First-principles data

We ran MACE-MPA-0 (machine-learned potential) on InBiO2 in C2/c (remark: without LO-TO splitting) and found that its top optical phonon is 473 cm-1.
We ran DFT (LDA) on Pt5PbGe in P4/mmm and found that its bulk modulus is 222 GPa.
When PbIrF6 in R-3 is calculated with SevenNet-l3i5 (machine-learned potential) (remark: doubtful: it relaxed to a cell whose proportions differ from the given one's by over 8%), the shear modulus (Hill average) is 8.77 GPa, the Young's modulus (Hill average) is 21.43 GPa, the elastic constant C11 is 21.89 GPa, the elastic constant C12 is 0.39 GPa, the elastic constant C13 is 13.51 GPa and the elastic constant C33 is 34.39 GPa.
Experiment gives NaCrSe2 (R-3m) at ambient pressure an ordered moment of 2.3 μB (for Cr, neutron diffraction). When NaCrSe2 in P-3m1 (at 3 GPa) is calculated with DFT (r2SCAN), the largest spin moment on one atom is 3.042 μB and the orbital moment of the most magnetic element is 0.005 μB.
Measurements on C4H20Cl6Ir2O6 (P-1) find a = 7.144, b = 7.488, c = 8.636 Å (single crystal, 100 K, single-crystal X-ray diffraction, on the paper's own axes). When C4H20Cl6Ir2O6 in P-1 is calculated with r2SCAN+D3(BJ), the lattice constant a is 7.100 Å, the lattice constant b is 7.384 Å, the lattice constant c is 8.550 Å, the density is 3.037 g/cm³, the mean distance to the nearest neighbour is 1.288 Å and the shortest distance from H to its first shell of neighbours is 0.979 Å.
We ran hybrid DFT (HSE06) on InAl3N3Sb in Cm and found that its density of states within about 0.2 eV of the Fermi level is 0.113 states/eV per atom.
We ran DFT (r2SCAN) on Pd2AuTl in P4/mmm and found that its density is 14.60 g/cm³ and its mean distance to the nearest neighbour is 2.839 Å.
We ran hybrid DFT (HSE06) on SrGaTaO5 in C2/c (+1.5% uniaxial deformation along [010], cell otherwise fixed) and found that its mean distance to the nearest neighbour is 1.961 Å, its shortest distance from Ga to its first shell of neighbours is 1.849 Å and its longest distance from Ga to its first shell of neighbours is 1.854 Å.
When LaNi7O12 in Im-3 is calculated with hybrid DFT (HSE06), the theoretical band gap is 0.00 eV.
We ran r2SCAN+D3(BJ) on AsOFCl2 in P2_1/c and found that its energy of formation is -1.14 eV/atom.
When Ni2Cu7Sn3 in P3m1 is calculated with DFT (PBEsol), the volume is 13.5 Å³/atom.
We ran PET-OMAD-S (machine-learned potential) on Ta5Pd in P4/mmm and found that its elastic constant C44 is 64.27 GPa, its Poisson's ratio (Hill average) is 0.390, its longitudinal speed of sound in a polycrystal is 3.926 km/s, its transverse speed of sound in a polycrystal is 1.667 km/s and its elastic Debye temperature is 217.4 K.
We ran hybrid DFT (HSE06) on CaAl2Te4 in I422 and found that its theoretical smallest direct gap is 2.190 eV, its shear modulus (Hill average) is 13.88 GPa, its Young's modulus (Hill average) is 35.75 GPa, its elastic constant C11 is 33.94 GPa, its elastic constant C12 is 26.41 GPa and its elastic constant C13 is 14.71 GPa.
We ran BEEF-vdW on BaLuP2O8 in P-3m1 (under biaxial strain of -1% in the (0001) plane) and found that its density of states within about 0.4 eV of the Fermi level is 0.802 states/eV per atom, its energy relative to the unstrained cell is 1.627 meV/atom and its mean in-plane stress, positive in tension is -1.422 GPa.
We ran MACE-MPA-0 (machine-learned potential) on CN in Pnnm and found that its volume is 6.3 Å³/atom.
We ran DFT (PBEsol) on Cs4Au2AsSb in Amm2 and found that its volume is 37.8 Å³/atom.
We ran hybrid DFT (HSE06) on Ba2Pt3CuSn4 in P-4m2 (at 1 GPa) and found that its volume is 23.7 Å³/atom.
We ran MS1 on Nb3Ru5Ir4 in Pmmm and found that its density of states within about 0.4 eV of the Fermi level is 0.780 states/eV per atom.
Experimentally, Ni2MnGa (Fm-3m) has an ordered moment of 3.84 μB (L2_1 austenite, for Mn, neutron diffraction). We ran DFT (r2SCAN) on cubic Heusler Ni2MnGa and found that its density of states within about 0.2 eV of the Fermi level is 0.696 states/eV per atom, its mean Fermi velocity is 4.208 10⁵ m/s, its spin polarisation near the Fermi level is -49.55 % and its largest spin moment on one atom is 3.743 μB.
We ran r2SCAN+D3(BJ) on SnPt2SSe5 in Cm and found that its energy of formation is -0.48 eV/atom.
In the lab, La2NiO4 (Cmce) shows a = 5.442, b = 12.49, c = 5.536 Å (diffraction, on the paper's own axes). In the lab, La2NiO4 (Fmmm) shows a density of 7.02 g/cm³ (powder, 298 K, from literature cell parameters, X-ray density). When La2NiO4 in Cmce is calculated with DFT (PBEsol), the lattice constant a is 5.302 Å, the lattice constant b is 12.77 Å, the lattice constant c is 5.355 Å, the density is 7.339 g/cm³, the mean distance to the nearest neighbour is 2.136 Å and the shortest distance from O to its first shell of neighbours is 1.885 Å.
When ZrTe5 in Cmcm is calculated with r2SCAN+D3(BJ), the volume is 33.8 Å³/atom.
When La4Zn2Ga in R-3m is calculated with PET-MAD-S 1.6 (machine-learned potential), the elastic constant C44 is 8.12 GPa, the Poisson's ratio (Hill average) is 0.389, the longitudinal speed of sound in a polycrystal is 2.669 km/s, the transverse speed of sound in a polycrystal is 1.138 km/s and the elastic Debye temperature is 124.3 K.
We ran PBEsol+D3 on TeSbCl in P3m1 (remark: doubtful: it relaxed to a cell whose proportions differ from the given one's by over 8%) and found that its bulk modulus is 36 GPa.